Q: What does GGA-PBEsol give for HfNi2Si2 (#139)?
A: The V/N is 13.2 Å3/atom.

Q: What does GGA-PBEsol give for Ti2NbVGe8 (#21)?
A: The V/N is 15.3 Å3/atom.

Q: What does PBE+D3(BJ) give for ZrTiS6 (Pm)?
A: The V/N is 19.0 Å3/atom.

Q: What does SevenNet-0 (machine-learned potential) give for MgCd2Zn3O6 (#5)?
A: The V/N is 13.8 Å3/atom.

Q: What does GGA-PBE give for LuGe2NbO8 (#119)?
A: The V/N is 12.0 Å3/atom.

Q: What does DFT-LDA give for Tl2GeCl3I3 (#160)?
A: The V/N is 29.6 Å3/atom.

Task: estimate the CHGNet 0.3.0 (machine-learned potential) result for face-centered cubic Ti.
Answer: V/N 17.4 Å3/atom
When Ti (P63/mmc) is measured, the volume is 17.64 Å³/atom (diffraction).

Task: estimate the PET-OMat-S (machine-learned potential) result for delafossite AgInO2 (R-3m).
Answer: V/N 15.4 Å3/atom
As measured, it has a volume of 14.63 Å³/atom (diffraction).